Computed values

formula  symmetry  system  functional  remark  E_f [eV per atom]  experiment
NiCoNb2Si2  R-3m  -  r²SCAN  -  -0.07  -
Pd3SnTe6  R3m  -  r²SCAN  doubtful: it includes the strain energy of another functional's geometry  -0.28  -
Ge2Te5  C2/m  -  r²SCAN  -  0.02  -
PdPt5  P4/mmm  -  PET-OMat-S (machine-learned potential)  -  -0.02  -
cubic PbRbCl3  -  -  HSE  -  -1.56  -
Cu2CdI4  I-42m  -  MACE-MPA-0+D3(BJ) (machine-learned potential)  -  -0.55  -
In3B2SbAs4  Imm2  -  DFT-LDA  doubtful: it includes the strain energy of another functional's geometry  0.18  -
GaAu3Mg4  R-3m  -  MS-PBEl  -  -0.55  -
SrMg6Zn4  P-6m2  -  MACE-MPA-0 (machine-learned potential)  -  -0.13  -
SnAg2BeS4  I-42m  -  MS2  doubtful: it includes the strain energy of another functional's geometry  -0.42  -
Hf3Pb2SrO9  Cmmm  -  MACE-MPA-0 (machine-learned potential)  -  -2.98  -
NiPt  R-3m  FM ordering  r²SCAN  doubtful: it includes the strain energy of another functional's geometry  -0.11  NiPt (P4/mmm): formation enthalpy = -19 kJ/mol (298 K, calorimetry)